Simulation summary

* YInAl6N8 [Pm], Pb substituting for Al (site 2 of 6), 1 in 12: r2SCAN unit-cell parameter a 5.615 Å, lattice parameter b 3.283 Å, c 10.73 Å, avg. dopant–NN distance (4 neighbors) 2.233 Å, lattice volume change on a per-atom basis 4.188 %
* Cu$_6$Zn [R-3, rhombohedral], substitutional Hg on the Zn site (Hg$_\text{Zn}$), 1 in 4: r2SCAN unit-cell parameter a 6.807 Å, c 6.274 Å, avg. dopant–NN distance (12 neighbors) 2.638 Å, lattice volume change on a per-atom basis 2.389 %
* SnTaNbO$_6$ [Cm, monoclinic]: HSE06 unit-cell parameter a 9.945 Å, lattice parameter b 3.837 Å, c 7.727 Å, mass density 5.986 g/cm^3, ⟨d$_{NN}$⟩ 1.897 Å, lattice angle β of the conventional cell 113.2 °
* Li2TiN2 [P-3m1]: r2SCAN unit-cell parameter a 3.065 Å, c 5.373 Å
* BaPdAgSn$_2$ [Cmme, orthorhombic], substitutional Fe on the Pd site (Fe$_\text{Pd}$), 1 in 6: PBEsol unit-cell parameter a 6.697 Å, lattice parameter b 6.715 Å, c 10.88 Å, avg. dopant–NN distance (5 neighbors) 2.612 Å, lattice volume change on a per-atom basis -0.530 %
* Ba$_2$MnO$_4$ [I4/mmm, tetragonal], substitutional Rb on the Ba site (Rb$_\text{Ba}$), 1 in 10: r2SCAN (remark: not the ground state) unit-cell parameter a 3.925 Å, c 13.27 Å, avg. dopant–NN distance (9 neighbors) 2.842 Å, lattice volume change on a per-atom basis -0.165 %
* ordered Hf$_{0.5}$Zr$_{0.25}$Ti$_{0.25}$Se$_2$, two-dimensional crystal: r2SCAN unit-cell parameter a 6.464 Å, lattice parameter b 7.465 Å, height difference Δz between the highest and lowest atoms 3.144 Å
* CaAu$_2$In [Fm-3m, cubic]: r2SCAN unit-cell parameter a 6.986 Å
* Pt$_3$Cu [Cmmm, orthorhombic]: r2SCAN unit-cell parameter a 5.446 Å, lattice parameter b 7.734 Å, c 2.747 Å
* LaTaO$_4$ [Cmc2$_1$, orthorhombic], substitutional Bi on the Ta site (Bi$_\text{Ta}$), 1 in 4: HSE06 unit-cell parameter a 3.971 Å, lattice parameter b 14.89 Å, c 5.654 Å, avg. dopant–NN distance (6 neighbors) 2.067 Å, lattice volume change on a per-atom basis 1.750 %
* K$_2$PuCl$_6$ [C2/m, monoclinic]: PBEsol unit-cell parameter a 12.62 Å, lattice parameter b 7.158 Å, c 7.364 Å [experimental value: b = 7.611 Å (powder X-ray diffraction, on the paper's own axes)]
* TaNb$_2$W$_3$C$_3$ [P3m1, trigonal]: r2SCAN unit-cell parameter a 3.093 Å, c 14.32 Å
* CaGa$_4$O$_7$ [C2/c, monoclinic], substitutional Sn on the Ga site (Sn$_\text{Ga}$) (site 1 of 2), 1 in 8: r2SCAN unit-cell parameter a 13.60 Å, lattice parameter b 9.354 Å, c 5.626 Å, avg. dopant–NN distance (4 neighbors) 2.067 Å, lattice volume change on a per-atom basis 4.533 %
* NbSn2S6 [C2/m]: r2SCAN+D3(BJ) unit-cell parameter a 13.34 Å, lattice parameter b 3.555 Å, c 8.670 Å, mass density 4.335 g/cm^3, ⟨d$_{NN}$⟩ 2.506 Å, lattice angle β of the conventional cell 103.2 °
* ZrS3 [P21/m], Fe substituting for S (site 1 of 3), 2.78% Fe: r2SCAN+rVV10 unit-cell parameter a 5.141 Å, lattice parameter b 3.642 Å, c 9.001 Å, mean shortest interatomic distance from the doping site 2.247 Å, lattice volume change on a per-atom basis -0.162 %
* Mg$_3$V$_2$O$_8$ [Cmce, orthorhombic], substitutional In on the Mg site (In$_\text{Mg}$) (site 2 of 2), 1 in 6: r2SCAN unit-cell parameter a 6.098 Å, lattice parameter b 11.57 Å, c 8.347 Å, avg. dopant–NN distance (6 neighbors) 2.158 Å, lattice volume change on a per-atom basis 3.022 %